DFT results

formula; symmetry; method; result; experiment
FeSi; P21/c; r2SCAN; "logarithmic volume derivative of the magnetic moment 2.24; bulk modulus of elasticity 186 GPa"; FeSi (B20 cubic, P213): bulk modulus 168 GPa (300 K, high-pressure powder XRD)
Ca2PdRuO6; C2/m; r2SCAN; "local magnetic moment on Pd -0.26 Bohr magnetons; local magnetic moment on Ru 1.28 Bohr magnetons"; -
CeRh2Sn2; P4/nmm; r2SCAN; V/N 22 Å3/atom; -
Sc2IrPd3Ge4; P-4m2; r2SCAN; DOS at the Fermi level (SOC included) 0.49 per eV per atom; -
Ti12Ga3Sn; Pmmm; r2SCAN; ΔEf -0.3 eV/atom; -
NaOsCl6; R-3; r2SCAN+rVV10; "calculated direct band gap 1.14 eV; calculated Eg (with SOC) 0.93 eV"; -
Ca4Mg3FeSi8O24; P1; r2SCAN+U; "main component Vzz of the EFG tensor at Fe 19.1 ×10²¹ V/m²; quadrupole asymmetry parameter for iron 0.14"; -
Na2CoU2(C2O4)6·4H2O; P-1; r2SCAN+U; "H 1s electron count per atom (filled states) 0.4; occupied H 1s band center relative to the valence band maximum -8.07 eV; C 2p electron count per atom (filled states) 1.9; occupied C 2p band center relative to the valence band maximum -7.31 eV; O 2p electron count per atom (filled states) 4.7; occupied O 2p band center relative to the valence band maximum -4.36 eV"; -
WRh3Ga2; P4/mmm; r2SCAN; "spectral width of the hyperbolic regime 0.00 eV; average imaginary part of the interband relative permittivity (800–2500 nm) 32"; -
KNaNpCl6; P-31c; r2SCAN+rVV10; local magnetic moment on Np 2.86 Bohr magnetons; -
C5H10; P21/c; r2SCAN+rVV10; elastic stiffness C46 -1.2 GPa; -
C10H18CdO9; C2/c; HSE06; "calculated direct band gap 5.16 eV; calculated Eg (with SOC) 5.12 eV"; -
NaPdPaTe3; Cmcm; r2SCAN+rVV10; splitting of the top two valence bands 0.07 eV; -
ZnH2C4O4; C2/c; r2SCAN; ΔEf -0.8 eV/atom; -
Rb2U3OsO12; C2/m; r2SCAN shifted to the HSE06 gap; "calculated excess of the optical onset over the energy gap 0.03 eV; direct absorption edge (α = 10 μm⁻¹) 3.18 eV; α_dir(589 nm) 0.00 per μm; ideal solar cell efficiency for a 0.5 μm thick absorber with direct absorption only 9.3 %"; -
ZnInON; Pca21; r2SCAN; electron band mass 0.09 m₀; -
Ta3Se2S4; P3m1; r2SCAN+rVV10; magnetic moment 0.2 μB per atom; -
Sc4Ag2ZnGa; R-3m; r2SCAN; "scandium 3d density of states at the Fermi energy per eV per scandium atom 0.89; silver 4d density of states at the Fermi energy per eV per silver atom 0.091; zinc 3d density of states at the Fermi energy per eV per zinc atom 0.012; gallium 4s density of states at the Fermi energy per eV per gallium atom 0.013; gallium 4p density of states at the Fermi energy per eV per gallium atom 0.43"; -
K2Pb2TeS2; C2/m; r2SCAN+rVV10; "hole effective mass along b 0.31 m₀; hole effective mass at 25° from [101] 4.1 m₀; hole effective mass at 6° from [10−1] 23 m₀"; -
Ni2RhIr; I-4m2; r2SCAN; magnetic moment 0.0 μB per atom; -
Ca5Zn2Bi5; C2/m; r2SCAN+rVV10; "real part of the dielectric function at 633 nm 9.9; Im(ε) at 633 nm 19"; -
Cu5Au; P4/mmm; r2SCAN; "Cu 3d electron count per atom (filled states) 9.8; centroid of the occupied Cu 3d PDOS (EF = 0) -2.90 eV; Au 5d electron count per atom (filled states) 9.7; centroid of the occupied Au 5d PDOS (EF = 0) -5.09 eV"; -
La8GeP3Te4; R-3m; r2SCAN+rVV10; "unscreened plasma energy of the conduction electrons 3.30 eV; lowest principal unscreened plasma frequency 2.79 eV; lowest plasmon frequency 1.12 eV; width of the transparency window above the plasmon 0.00 eV; solar absorptance at zero transmittance 68 %; daylight transmittance of a 10 nm film 59 %"; -
Li2ScNpCl8; P2/m; r2SCAN+rVV10; "nearest-neighbour Sc–Cl distance 2.47 Å; nearest-neighbour Li–Cl distance 2.58 Å; nearest-neighbour Np–Cl distance 2.68 Å"; -